DFT results

Task: estimate the r2SCAN+rVV10 result for rhombohedral CaPbS2 (R-3m).
Answer: incompressibility 62 GPa

Experiment gives Fe2P (P-62m) a bulk modulus of 165 GPa (powder).
Q: What does DFT-r2SCAN give for rhombohedral diiron phosphide (Fe2P) (R-3m)?
A: The incompressibility is 106 GPa.

Task: estimate the DFT-r2SCAN result for CsCl-type TiRu.
Answer: incompressibility 231 GPa

Task: estimate the r2SCAN+rVV10 result for orthorhombic AlPoI (Pmn21).
Answer: incompressibility 17 GPa

Task: estimate the DFT-PBEsol result for hexagonal ScNbN2 (P63/mmc).
Answer: incompressibility 283 GPa

Q: What does r2SCAN+rVV10 give for LiCdAlF6 (P-6c2)?
A: The incompressibility is 90 GPa.

Task: estimate the DFT-r2SCAN result for orthorhombic BaSiSe3 (Pnma).
Answer: incompressibility 35 GPa

Task: estimate the r2SCAN+rVV10 result for monoclinic CsY3Ga2Te4 (P2/m).
Answer: incompressibility 26 GPa

Task: estimate the r2SCAN+rVV10 result for rhombohedral GaAl(BO3)2 (R-3).
Answer: incompressibility 226 GPa

Task: estimate the DFT-r2SCAN result for orthorhombic Ru7RhB16 (Imm2).
Answer: incompressibility 293 GPa

Task: estimate the DFT-r2SCAN result for orthorhombic CsBaSr2Ge4 (Pmmn).
Answer: incompressibility 28 GPa

Q: What does r2SCAN+rVV10 give for monoclinic Li2ZnGeSe2S2 (Pc)?
A: The incompressibility is 43 GPa.

Q: What does r2SCAN+U give for Ba2CeN2 (R-3m)?
A: The incompressibility is 29 GPa.

Q: What does DFT-r2SCAN give for Ti3Ag4C2 (P-3m1)?
A: The incompressibility is 128 GPa.

Task: estimate the DFT-r2SCAN result for monoclinic CaLaN3 (Cm).
Answer: incompressibility 92 GPa

Q: What does DFT-r2SCAN give for hexagonal LuHgHf2N2 (P63/mmc)?
A: The incompressibility is 171 GPa.